Computed values

When NaLuO2 (space group P63/mmc) (uniaxially strained by +1% along [1-100]) is calculated with PET-OMAD-S (machine-learned potential), the volume is 13.0 Å³/atom. When alpha-Zn2V2O7 (uniaxially strained by -1% along [001]) is calculated with SevenNet-0+D3(BJ) (machine-learned potential), the volume is 13.4 Å³/atom. Measurements on unstrained Zn2V2O7 (C2/m) find a volume of 12.71 Å³/atom (diffraction). When HfTiMoCu (space group P4mm) is calculated with r2SCAN, the volume is 16.3 Å³/atom. When Ag2Al2S3Te (space group C2) is calculated with HSE06, the volume is 23.5 Å³/atom. We ran HSE06 on SnGe2SeS2 (space group Cm) and found that its volume is 23.3 Å³/atom. When Co2NiAl (space group P4/mmm) (at 3 GPa) is calculated with revTPSS, the volume is 10.9 Å³/atom. When TaVIr6Al4 (space group I4/mmm) is calculated with PET-MAD-S 1.6 (machine-learned potential), the volume is 14.0 Å³/atom. When Pb2HfTiO6 (space group R3) is calculated with r2SCAN, the volume is 16.8 Å³/atom. We ran MACE-MPA-0 (machine-learned potential) on Ba3Sc2ZrO9 (space group P-3m1) and found that its volume is 15.1 Å³/atom. We ran GAM on Ta2Cr (space group P4/nmm) and found that its volume is 16.1 Å³/atom. We ran EAM (force field) on ZrPd2Au (space group I4/mmm) and found that its volume is 17.8 Å³/atom. We ran GAM on SnSiGe2 (space group R3m) (-3% equibiaxial strain in (0001)) and found that its volume is 25.3 Å³/atom. We ran PBEsol on Bi2O2S (space group Pnnm) (at 8 GPa) and found that its volume is 16.2 Å³/atom. When Pt4I5Br3 (space group P1) is calculated with r2SCAN, the volume is 32.9 Å³/atom. We ran BLYP on Ta2Nb2Ru (space group I4/mmm) and found that its volume is 17.9 Å³/atom. When HfPdAuGa (space group F-43m) is calculated with LDA, the volume is 16.2 Å³/atom.